First-principles data

crystal; symmetry; system; theory; remark; volume [Å3/atom]; observed
orthorhombic ZrTi2O; Imma; -; DFT (PBEsol); doubtful: the cells may differ in a second way, such as a distortion that only some of them made, so their differences needn't come from the stated change; 14.5; ZrTi2O (Cmmm): volume 15.04 Å³/atom (diffraction)
rhombohedral Zn2Mg2SeTe3; R3m; uniaxial [11-20] strain of -2%; AM05; -; 29.0; -
Cr3N2; R-3m; -2.4% uniaxial strain along [1-100]; DFT (r2SCAN); -; 8.6; -
YPt2Li; I4/mmm; -; DFT (r2SCAN); -; 17.6; -
tetragonal WCo; P4/mmm; -; DFT-LDA; -; 12.4; -
TiNi4Al5; P4/mmm; -; PET-OMat-S (machine-learned potential); -; 12.8; -
Au2In3Sn; P-4m2; -; PET-OMat-S (machine-learned potential); -; 25.1; -
tetragonal Ca2In; I4/mmm; -; OFR2; -; 32.0; Ca2In (Pnma): volume 32.53 Å³/atom (diffraction)
CsNa2Bi; Pmmn; -; DFT (r2SCAN); -; 41.2; -
Mg3ZnO4; C2/m; -1.6% biaxial strain in the (010) plane; PET-OMat-S (machine-learned potential); -; 9.6; -
hexagonal magnesium boron nitride (Mg3BN3); P63/mmc; (11-20) biaxial strain, ε = -0.5%; PET-OMat-S (machine-learned potential); -; 12.6; unstrained Mg3BN3 (P63/mmc): volume 12.46 Å³/atom (diffraction)
half-Heusler LiInGe; F-43m; -; DFT (PBEsol); -; 20.7; -
rhombohedral YScAl2N4; R3m; (10-10) biaxial strain, ε = -2.4%; SevenNet-0 (machine-learned potential); -; 10.8; -
tetragonal ZrSnO4; I41/a; -; MS-PBEl; -; 11.7; -
2H-ScCuO2; -; -; MS0; -; 13.0; volume 12.78 Å³/atom (11 K, diffraction)
hexagonal zirconium monotelluride (ZrTe); P-6m2; -; DFT (PBEsol); -; 23.3; volume 23.68 Å³/atom (diffraction)
Ta2V; P4/nmm; -; GAM; -; 16.8; -
tetragonal MoPtNi2; I4/mmm; -; HISS; -; 12.6; -
cubic ScTaAl4; F-43m; -; DFT (PBEsol); -; 16.4; -
orthorhombic ScZr4Tl; Cmmm; -; DFT (r2SCAN); -; 23.1; -
tetragonal Ca6MgCd3In2; I4mm; -; SevenNet-0 (machine-learned potential); -; 29.1; -
cubic K2HfNbO6; Fm-3m; -; PET-OMAD-S (machine-learned potential); -; 13.4; -
monoclinic manganese niobate (MnNb2O6); C2/m; -; DFT (r2SCAN); -; 12.7; MnNb2O6 (Pbcn): volume 11.73 Å³/atom (diffraction)
orthorhombic MgZr3Pt2AgAl2; Amm2; -; PET-OMat-S (machine-learned potential); -; 18.6; -